Calculated properties

Task: estimate the DFT-PBEsol result for tetragonal YSi2TaO8 (I-4m2) (remark: without LO-TO splitting).
Answer: highest optical phonon frequency at Γ 1046 cm⁻¹

Task: estimate the PET-OMAD-S+D3(BJ) (machine-learned potential) result for rhombohedral Ga7Sb5As2 (R3m) (under 4 GPa) (remark: without LO-TO splitting).
Answer: highest optical phonon frequency at Γ 277 cm⁻¹

Task: estimate the DFT (LDA) result for rhombohedral MgTe (magnesium telluride) (R-3m) ((0001) plane strained biaxially by +1%, remaining dimensions unchanged) (remark: without LO-TO splitting).
Answer: highest optical phonon frequency at Γ 260 cm⁻¹

Task: estimate the DFT-r2SCAN result for TaGe (I41md) (remark: without LO-TO splitting).
Answer: highest optical phonon frequency at Γ 256 cm⁻¹

Q: What does PET-OMat-S (machine-learned potential) give for trigonal CsMgSbBr6 (P312) (under 6 GPa) (remark: without LO-TO splitting)?
A: The highest optical phonon frequency at Γ is 287 cm⁻¹.

Q: What does DFT-PBEsol give for rhombohedral CaBi2SnO6 (calcium bismuth tin oxide) (R3) (under uniaxial strain of +0.5% in the [11-20] direction) (remark: without LO-TO splitting)?
A: The highest optical phonon frequency at Γ is 593 cm⁻¹.

Task: estimate the DFT-PBEsol result for hexagonal LaZnSi (lanthanum zinc silicide) (P63/mmc) (remark: without LO-TO splitting).
Answer: highest optical phonon frequency at Γ 332 cm⁻¹

Q: What does DFT-PBEsol give for kesterite Cu2NiGeS4 (remark: without LO-TO splitting)?
A: The highest optical phonon frequency at Γ is 345 cm⁻¹.

Q: What does DFT-HSE06 give for tetragonal La-Ag compound La5Ag (P4/mmm) (+3% (110) biaxial strain) (remark: without LO-TO splitting)?
A: The highest optical phonon frequency at Γ is 96 cm⁻¹.

Q: What does DFT-r2SCAN give for ZnHg3Te4 (Amm2) (remark: without LO-TO splitting)?
A: The highest optical phonon frequency at Γ is 158 cm⁻¹.

Task: estimate the DFT-r2SCAN result for YSc2In3Te6 (C2/m) (remark: without LO-TO splitting).
Answer: highest optical phonon frequency at Γ 219 cm⁻¹

Task: estimate the MACE-MPA-0 (machine-learned potential) result for rhombohedral HfV2C2 (hafnium vanadium carbide) (R-3m) (remark: without LO-TO splitting).
Answer: highest optical phonon frequency at Γ 530 cm⁻¹

Task: estimate the DFT-PBEsol result for tetragonal SrAl2Te4 (strontium aluminum telluride) (I422) (-1.5% (001) biaxial strain) (remark: without LO-TO splitting).
Answer: highest optical phonon frequency at Γ 342 cm⁻¹

Q: What does GFN1-xTB (tight binding) give for trigonal In4NAs3 (P3m1) (remark: without LO-TO splitting)?
A: The highest optical phonon frequency at Γ is 426 cm⁻¹.

Q: What does r2SCAN+D3(BJ) give for rhombohedral HfSn2S6 (hafnium tin sulfide) (R-3) (under 1 GPa) (remark: without LO-TO splitting)?
A: The highest optical phonon frequency at Γ is 336 cm⁻¹.

Experiment gives unstrained ZnGa2O4 (Fd-3m) a highest zone-centre phonon of 714 cm⁻¹ (Raman).
Q: What does r2SCAN+D3(BJ)-ATM give for spinel ZnGa2O4 (under uniaxial strain of -0.5% in the [111] direction) (remark: without LO-TO splitting)?
A: The highest optical phonon frequency at Γ is 717 cm⁻¹.